crystal; symmetry; system; theory; result; expt.
NaLiFe2F6; Amm2; +1% uniaxial strain along [001]; PBEsol; "lattice constant a 7.408 Å; lattice constant b 2.812 Å; lattice constant c 10.28 Å; density 3.964 g/cm³; mean distance to the nearest neighbour 2.072 Å; shortest distance from Fe to its first shell of neighbours 2.044 Å"; -
B3N2P; Imm2; -; r2SCAN; "lattice constant a 2.788 Å; lattice constant b 8.422 Å; lattice constant c 3.948 Å; density 3.276 g/cm³; mean distance to the nearest neighbour 1.643 Å; shortest distance from N to its first shell of neighbours 1.596 Å"; -
NaBiTi2O6; R3; -0.8% uniaxial strain along [0001]; r2SCAN; "lattice constant a 5.468 Å; lattice constant c 13.54 Å; density 6.021 g/cm³; mean distance to the nearest neighbour 1.966 Å; shortest distance from Na to its first shell of neighbours 2.441 Å; longest distance from Na to its first shell of neighbours 2.507 Å"; unstrained Na0.5Bi0.5TiO3 (alloy, rhombohedral perovskite, R3c): density 6.01 g/cm³ (ceramic, X-ray density, powder XRD Rietveld)
K2MnCrF7; Imma; -; PBE+U; "lattice constant a 7.753 Å; lattice constant b 10.92 Å; lattice constant c 8.164 Å"; -
PtCoNi2Si8; R3m; at 6 GPa; PBEsol; "lattice constant a 3.805 Å; lattice constant c 37.67 Å; density 6.288 g/cm³; mean distance to the nearest neighbour 2.288 Å; mean distance from the Pt site to its 8 nearest neighbours 2.437 Å"; -
CsTiBr3; P63/mmc; +3% biaxial strain in the (0001) plane; PBEsol; "lattice constant a 7.922 Å; lattice constant c 5.773 Å; density 4.451 g/cm³; mean distance to the nearest neighbour 2.858 Å; shortest distance from Br to its first shell of neighbours 2.640 Å; longest distance from Br to its first shell of neighbours 2.640 Å"; unstrained CsTiBr3 (hexagonal, P63/mmc): a = 7.64, c = 6.16 Å
HfZr2Ti3N6; P3m1; +1% biaxial strain in the (11-20) plane; PBE; "lattice constant a 3.152 Å; lattice constant c 15.42 Å; density 7.428 g/cm³; mean distance to the nearest neighbour 2.194 Å; shortest distance from Hf to its first shell of neighbours 2.228 Å; longest distance from Hf to its first shell of neighbours 2.244 Å"; -
PdNiGeSi; Pm; -3% uniaxial strain along [100]; r2SCAN; "lattice constant a 5.310 Å; lattice constant b 3.493 Å; lattice constant c 12.03 Å; density 7.911 g/cm³; mean distance to the nearest neighbour 2.359 Å; shortest distance from Pd to its first shell of neighbours 2.376 Å"; -
MnSnAs; Fddd; -; PBE; "lattice constant a 5.026 Å; lattice constant b 9.409 Å; lattice constant c 18.39 Å"; -
AgLiBeS2; I-4m2; -; PBEsol; "lattice constant a 3.560 Å; lattice constant c 11.79 Å; density 4.177 g/cm³; mean distance to the nearest neighbour 2.365 Å"; -
Mo2RuCuAl8; Pmm2; -; r2SCAN; "lattice constant a 2.781 Å; lattice constant b 4.375 Å; lattice constant c 17.46 Å; density 4.472 g/cm³; mean distance to the nearest neighbour 2.566 Å; shortest distance from Ru to its first shell of neighbours 2.490 Å"; -
Li8SiGeO8; Amm2; -0.8% uniaxial strain along [010]; PBEsol; "lattice constant a 5.975 Å; lattice constant b 7.606 Å; lattice constant c 7.321 Å; density 2.837 g/cm³; mean distance to the nearest neighbour 1.806 Å; shortest distance from Si to its first shell of neighbours 1.648 Å"; -
Sn4SSeTe2; Pm; -0.8% biaxial strain in the (001) plane; r2SCAN; "lattice constant a 6.446 Å; lattice constant b 4.158 Å; lattice constant c 9.048 Å; density 5.759 g/cm³; mean distance to the nearest neighbour 2.768 Å; shortest distance from Te to its first shell of neighbours 2.944 Å"; -
RbC8; P6/mmm; -1.5% biaxial strain in the (0001) plane; PBE; "lattice constant a 4.898 Å; density 2.418 g/cm³; mean distance to the nearest neighbour 1.625 Å"; -
Pt3Zn3Sn2; Pm; -; PBEsol; "lattice constant a 5.543 Å; lattice constant b 4.212 Å; lattice constant c 5.788 Å; density 12.52 g/cm³; mean distance to the nearest neighbour 2.625 Å; β of the conventional cell 91.29 °"; -
AgV2F7; C2/c; -; PBE+U; "lattice constant a 19.86 Å; lattice constant b 5.179 Å; lattice constant c 5.585 Å; β of the conventional cell 94.90 °"; -
Ta6NbC7; Immm; +2% biaxial strain in the (010) plane; r2SCAN; "lattice constant a 3.217 Å; lattice constant b 4.442 Å; lattice constant c 22.54 Å; density 13.02 g/cm³; mean distance to the nearest neighbour 2.221 Å; shortest distance from Ta to its first shell of neighbours 2.221 Å"; -
Bi4P3Cl3; C2/m; -0.75% biaxial strain in the (001) plane; PBE+D3(BJ); "lattice constant a 19.19 Å; lattice constant b 3.538 Å; lattice constant c 7.381 Å; density 6.918 g/cm³; mean distance to the nearest neighbour 2.751 Å; shortest distance from P to its first shell of neighbours 2.307 Å"; -
villiaumite (NaF); -; -; r2SCAN; "lattice constant a 4.582 Å; density 2.899 g/cm³; mean distance to the nearest neighbour 2.291 Å; shortest distance from F to its first shell of neighbours 2.291 Å; longest distance from F to its first shell of neighbours 2.291 Å"; a = 4.62 Å (cubic), density 2.804 g/cm³ (rock salt, X-ray density)
K6Si2O7; P21/c; +4.5% biaxial strain in the (100) plane; r2SCAN; "lattice constant a 6.409 Å; lattice constant b 9.268 Å; lattice constant c 11.37 Å; density 2.490 g/cm³; mean distance to the nearest neighbour 2.052 Å; shortest distance from O to its first shell of neighbours 1.635 Å"; -
tau-boride Ni21B6Sn2; -; -; PBE; lattice constant a 10.57 Å; a = 10.59 Å (C6Cr23 type)
HfTiW2Mo2; Imm2; +1% biaxial strain in the (001) plane; PBEsol; "lattice constant a 5.280 Å; lattice constant b 5.350 Å; lattice constant c 7.360 Å; density 12.55 g/cm³; mean distance to the nearest neighbour 2.771 Å; shortest distance from W to its first shell of neighbours 2.627 Å"; -
In2Al2BAs5; Cm; -2% biaxial strain in the (001) plane; PBEsol; "lattice constant a 20.43 Å; lattice constant b 3.886 Å; lattice constant c 5.790 Å; density 5.017 g/cm³; mean distance to the nearest neighbour 2.330 Å; shortest distance from As to its first shell of neighbours 2.071 Å"; -
B27-TiB; -; +2% biaxial strain in the (001) plane; PBEsol; "lattice constant a 6.182 Å; lattice constant b 3.095 Å; lattice constant c 4.494 Å; density 4.533 g/cm³; mean distance to the nearest neighbour 2.089 Å; shortest distance from Ti to its first shell of neighbours 2.346 Å"; "TiB (Pnma): a = 6.14, c = 4.57 Å (polycrystal, Debye-Scherrer X-ray powder diffraction, on the paper's own axes); unstrained TiB (Pnma): density 4.57 g/cm³"